DFT results

When rhombohedral MgZn$_6$S$_6$Se in R3m (-1% biaxial strain parallel to (0001)) is calculated with HSE06, the computed minimum vertical band gap is 2.795 eV. We ran PBEsol on tetragonal ordered Ge$_{0.875}$Si$_{0.125}$ in P-4m2 (-2.4% biaxial strain parallel to (001)) (remark: doubtful: the gap is so narrow that the bands may be crossed or inverted) and found that its computed minimum vertical band gap is 0.463 eV. We ran HSE06 on tetragonal Li$_{10}$SiP$_2$Se$_{12}$ in P4$_2$mc (-0.5% [100] uniaxial strain) and found that its computed minimum vertical band gap is 2.563 eV, its energy relative to the unstrained structure is 0.047 meV per atom and its applied uniaxial stress (σ > 0 for tension) is -0.135 GPa. We ran GW (G₀W₀@HSE06) on rhombohedral double perovskite Ba$_2$BiSbO$_6$ (-1% biaxial strain parallel to (0001)) and found that its computed minimum vertical band gap is 4.582 eV and its median energy of optical transitions is 9.392 eV. We ran r2SCAN on antifluorite Mg2Ge in Fm-3m (-1% uniaxial strain along [001]) and found that its computed minimum vertical band gap is 1.693 eV. In experiments on unstrained Mg2Ge (Fm-3m), the smallest direct gap is 1.64 eV. When rhombohedral La$_2$SnBr$_2$ in R-3m is calculated with optB88-vdW (remark: doubtful: the gap is so narrow that the bands may be crossed or inverted), the computed minimum vertical band gap is 0.349 eV. When tetragonal ordered Cs$_{1.5}$Rb$_{0.5}$Se in P-4m2 (in the Cs$_3$RbS$_2$ lattice) is calculated with HSE06, the computed minimum vertical band gap is 2.815 eV. We ran ωB97X on monoclinic Ba$_2$AlSnAs in P2$_1$/m (in the Ba$_2$GaSnAs lattice) and found that its computed minimum vertical band gap is 4.811 eV. We ran HSE06 on orthorhombic Ga$_5$N$_2$P$_2$As in Imm2 (-1% [010] uniaxial strain) and found that its computed minimum vertical band gap is 1.226 eV. When triclinic C$_{12}$H$_{14}$Cl$_4$N$_4$O$_2$Pt in P-1 is calculated with LDA, the computed minimum vertical band gap is 1.427 eV. When ZnSnP14 in Pnma (-1.5% uniaxial strain along [010]) is calculated with TASK, the computed minimum vertical band gap is 1.746 eV. Measurements on unstrained ZnSnP14 (Pnma) find a band gap of 1.6 eV. We ran HSE06+D3 on monoclinic W$_2$SnS$_5$Te in Cm and found that its computed minimum vertical band gap is 1.214 eV. When orthorhombic SbGaO$_3$ in Pnma is calculated with sX-LDA, the computed minimum vertical band gap is 3.172 eV and the median energy of optical transitions is 7.195 eV. When tetragonal Pb$_3$SiO$_5$ in I4/mcm is calculated with r2SCAN, the computed minimum vertical band gap is 2.262 eV. We ran SCAN0 on NaLi2Rh3O6 in R-3 and found that its computed minimum vertical band gap is 4.755 eV. We ran revM06 on tetragonal CHN in I4mm and found that its computed minimum vertical band gap is 10.74 eV.